Simulation summary

optB88-vdW run on WLi6 (Fm-3m) finished: Poisson's ratio (Hill average) = 0.274, longitudinal speed of sound in a polycrystal = 4.003 km/s, transverse speed of sound in a polycrystal = 2.233 km/s, elastic Debye temperature = 278.9 K
HSE run on In2TaNbO8 (P2) finished: calculated smallest direct gap = 5.150 eV
PET-OMat-S (machine-learned potential) run on Mg2Pb5Se2Te5 (R3m) finished: volume = 41 Å³ per atom
HSE03 run on A15 V3Co, +1% uniaxial strain along [110] finished: energy relative to the unstrained cell = 1.070 meV/atom, uniaxial stress, positive in tension = 2.867 GPa
GGA-PBEsol run on Mn2C (P63/mmc) finished: bulk modulus = 346 GPa
PET-OMat-S (machine-learned potential) run on Sr3RuFe2O9 (P-3m1), +1% biaxial strain in the (11-20) plane finished: volume = 13 Å³ per atom
PET-MAD-S 1.6 (machine-learned potential) run on C4H7BrINS2 (Cc) finished: volume = 15 Å³ per atom [measured: volume 14.56 Å³/atom (293 K, diffraction)]
HSE run on Cs2CeCl6 (P-3m1) finished: lattice constant a = 7.599 Å, lattice constant c = 6.183 Å, density = 3.323 g/cm³, mean distance to the nearest neighbour = 2.872 Å [measured: a = 7.476, c = 6.039 Å (diffraction)]
SevenNet-l3i5 (machine-learned potential) run on SrMnAl3 (Pm-3m) finished: bulk modulus = 75 GPa
MACE-MPA-0 (machine-learned potential) run on Al3LuSc2O9 (P3m1) finished: formation energy = -3.2 eV per atom
GGA-PBEsol run on BaAuGa (Pnma) finished: volume = 25 Å³ per atom
GGA-PBEsol run on MnFe11Pt2Pd2 (Amm2), -2.4% biaxial strain in the (100) plane, other dimensions held finished: density of states within about 0.4 eV of the Fermi level = 1.230 states/eV per atom, spin polarisation near the Fermi level = -17.09 %, largest spin moment on one atom = 2.982 μB, energy relative to the unstrained cell = 20.41 meV/atom, mean in-plane stress, positive in tension = -11.04 GPa
OFR2 run on Ca2RhAlO6 (C2/m) finished: net magnetic moment = 0.2 μB per atom
r2SCAN-L run on Ti2Mo3 (R-3m) (remark: doubtful: it includes the strain energy of another functional's geometry) finished: formation energy = -0.1 eV per atom
r²SCAN run on Li3NpSe4 (Fmmm) finished: formation energy = -1.4 eV per atom
r2SCAN+D3(BJ) run on MoW3Se7Te (P3m1) finished: hole mass (harmonic mean over directions) = 1.249 m_e
r²SCAN run on BaSr2CaZr2Ti2O12 (R3m) finished: formation energy = -3.5 eV per atom
DSH run on LuOBr (lutetium oxide bromide) (Pmmn) finished: calculated band gap = 7.1 eV
r2SCAN+D3(BJ) run on Li2TeI6 (R-3) finished: bulk modulus = 14 GPa
optB88-vdW run on Sn6Ge7Pb3 (Pm), at 1 GPa finished: density of states within about 0.4 eV of the Fermi level = 0.224 states/eV per atom
GGA-PBEsol run on Sn3Ge6C (R3m) finished: lattice constant a = 4.034 Å, lattice constant c = 50.97 Å, density = 5.576 g/cm³, mean distance to the nearest neighbour = 2.422 Å
r2SCAN+D3(BJ) run on C6H10INO2 (P-1), at 2 GPa finished: volume = 9 Å³ per atom [measured: C6H10INO2 (P-1) at ambient pressure: volume 10.57 Å³/atom (293 K, diffraction)]
GGA-PBEsol run on Sn2Pb3STe4 (C2/m) finished: formation energy = -0.4 eV per atom
GGA-PBEsol run on TaSSe, 2D sheet, +2% uniaxial strain along a shortest lattice vector (remark: doubtful) finished: work function = 5.8 eV
GGA-PBEsol run on Lu3GaO (Pm-3m) finished: bulk modulus = 101 GPa
r²SCAN run on Gd2Rh3Al (R-3m) finished: formation energy = -0.9 eV per atom
r²SCAN run on AuCuO (Cmcm) (remark: doubtful: the gap is so narrow that the bands may be inverted) finished: hole mass (harmonic mean over directions) = 0.530 m_e
rMS-RPBEl run on CaCuAs (P63/mmc) finished: volume = 20 Å³ per atom
HSE06+D3(BJ) run on HfZrRu2N4 (P3m1) finished: calculated band gap = 0.0 eV
MACE-MPA-0 (machine-learned potential) run on Co5Cu2Al7 (P4/mmm) finished: lowest optical phonon at the zone centre (negative if imaginary) = 66.88 cm⁻¹
GGA-PBEsol run on Na2H4InO4Cl (P4/nmm) finished: formation energy = -1.4 eV per atom
HSE run on Ge3Si4C3 (Cm), +1% biaxial strain in the (100) plane finished: volume = 14 Å³ per atom